Computed values

| crystal | symmetry | system | theory | remark | result | experimental value |
|---|---|---|---|---|---|---|
| CoWP | Pnma | uniaxial [010] strain of +1% | r²SCAN | - | a-axis length 5.731 Å; lattice constant b 3.766 Å; lattice constant c 6.676 Å; volumetric mass density 12.62 g/cc; nearest-neighbor distance averaged over all atoms 2.226 Å; minimum first-shell coordination distance d$_{min}$ of Co 2.162 Å | - |
| bcc Ru | - | - | r2SCAN+rVV10 | - | mean atomic volume 13.8 Å³ per atom | Ru (P63/mmc): volume 13.55 Å³/atom (diffraction) |
| CdTe | I$\bar{4}$m2 | in the MnTe lattice | GGA-PBEsol | - | calculated bandgap 1.07 eV | unstrained CdTe (phase not stated): band gap 1.44 eV (300 K, direct; zincblende and wurtzite not distinguished) |
| wurtzite InSb | - | sheared by +2.25% between the [0001] and [11$\bar{2}$0] axes | PBE+D3(BJ) | - | calculated bandgap 0.00 eV | unstrained InSb (F-43m): band gap 0.16 eV |
| MoSSe | - | sheet, +1.5% biaxial strain in its plane | GFN1-xTB (tight binding) | - | lowest ω$_{opt}$(Γ) (< 0 if imaginary) 98.95 cm-1 | - |
| tetragonal WO$_3$ | P4/nmm | -1.5% (100) biaxial strain, out-of-plane dimension fixed | PBE0@PBE | - | calculated bandgap 2.85 eV | unstrained WO3 (phase not stated): band gap 2.7 eV (indirect, approximate) |
| Nb$_2$HfN$_3$ | Immm | at p = 3 GPa | GGA-PBEsol | - | density of electronic states g(E) within roughly 0.2 eV on either side of the Fermi level 0.316 states/eV per atom | - |
| TiO$_2$ | Pnma | -1.5% isotropic strain within the (001) plane | GFN1-xTB (tight binding) | doubtful: it relaxed to a cell whose proportions differ from the given one's by over 8% | mean atomic volume 14.7 Å³ per atom | unstrained TiO2 (P42/mnm): volume 10.39 Å³/atom (diffraction) |
| wurtzite GaP | - | - | PBE+D3(BJ) | - | mean atomic volume 20.7 Å³ per atom | GaP (F-43m): volume 20.24 Å³/atom (diffraction) |
| AlGaAsP | Pmm2 | -2.4% isotropic strain within the (010) plane | r2SCAN+rVV10 | - | calculated minimum vertical band gap 1.293 eV | - |
| Pt$_6$TiSi$_2$ | P$\bar{6}$2m | - | PET-OMAD-S (machine-learned potential) | - | VRH shear modulus G 40.29 GPa; isotropic Young's modulus in the Voigt–Reuss–Hill (VRH) scheme 113.8 GPa; elastic modulus C$_{11}$ 281.2 GPa; elastic modulus C$_{12}$ 244.7 GPa; elastic modulus C$_{13}$ 191.5 GPa; elastic modulus C$_{33}$ 210.8 GPa | - |
| YNiAl | P$\bar{6}$2m | - | LAK | - | density of electronic states g(E) within roughly 0.2 eV on either side of the Fermi level 0.738 states/eV per atom | - |